{"formula": "BaAc3", "sg": "Pm-3m", "xc": "PBE", "mean atomic volume [A^3/atom]": 47.7}
{"formula": "Na3LuBr6", "sg": "C2", "xc": "r2SCAN+rVV10", "mean atomic volume [A^3/atom]": 29.5}
{"formula": "CeNiBC", "sg": "P4/nmm", "xc": "r2SCAN", "mean atomic volume [A^3/atom]": 12.5}
{"formula": "ZrAsSe", "sg": "P4/nmm", "xc": "r2SCAN+rVV10", "mean atomic volume [A^3/atom]": 19.6}
{"formula": "LiVSe2", "sg": "P63/mmc", "case": "no spin", "xc": "r2SCAN+rVV10", "mean atomic volume [A^3/atom]": 16.7}
{"formula": "V3W2Si3", "sg": "P6_3/mcm", "xc": "r2SCAN", "mean atomic volume [A^3/atom]": 14.4}
{"formula": "TlBiO2", "sg": "I-4", "xc": "r2SCAN+rVV10", "mean atomic volume [A^3/atom]": 22.9}
{"formula": "ordered LaOI0.25Cl0.75", "sg": "P4mm", "xc": "r2SCAN+rVV10", "mean atomic volume [A^3/atom]": 21.0}
{"formula": "PtTeIBr", "sg": "P21/m", "xc": "optB86b-vdW", "mean atomic volume [A^3/atom]": 27.6}
{"formula": "Sr2GaNbO6", "sg": "I4/m", "xc": "r2SCAN", "mean atomic volume [A^3/atom]": 12.3}
{"formula": "CaBe3O4", "sg": "Ama2", "xc": "r2SCAN", "mean atomic volume [A^3/atom]": 9.6}
{"formula": "NbAu2", "sg": "P6/mmm", "xc": "r2SCAN", "mean atomic volume [A^3/atom]": 17.2, "lab value": "volume 16.89 Å³/atom (diffraction)"}
{"formula": "HfCoP", "sg": "Pnma", "xc": "PBEsol", "mean atomic volume [A^3/atom]": 13.2}
{"formula": "K2NaMgH5", "sg": "P4/nmm", "xc": "r2SCAN", "mean atomic volume [A^3/atom]": 16.4}
{"formula": "TlLuS2", "sg": "P63/mmc", "xc": "r2SCAN+rVV10", "mean atomic volume [A^3/atom]": 24.5}
{"formula": "antiperovskite La3AlN", "xc": "r2SCAN", "mean atomic volume [A^3/atom]": 26.6}